* intermetallic NiCu2 (I4/mmm, #139), +1.6% equibiaxial strain in (001): LDA V/N 11 Å³/atom
* aluminum antimonide AlSb (R-3m, #166), external pressure of 2 GPa: PBEsol V/N 22 Å³/atom [measured: AlSb (F-43m) at ambient pressure: volume = 28.86 Å³/atom (diffraction)]
* lanthanum iron oxide LaFeO3 (Pm-3m, #221): PBE V/N 12 Å³/atom [measured: LaFeO3 (Pnma): volume = 12.14 Å³/atom (275 K, diffraction)]
* GaBSb2 (P-6m2, #187): rev-vdW-DF2 V/N 22 Å³/atom
* RbPbI3 (Pnma): PBE V/N 46 Å³/atom
* nickel antimonide NiSb (F-43m, #216): r²SCAN V/N 23 Å³/atom [measured: NiSb (P63/mmc): volume = 17.28 Å³/atom (diffraction)]
* SbAl3P3As (Pmm2, #25): MACE-MPA-0 (machine-learned potential) V/N 23 Å³/atom
* SrPbTi2O6 (P4/mmm): r²SCAN V/N 12 Å³/atom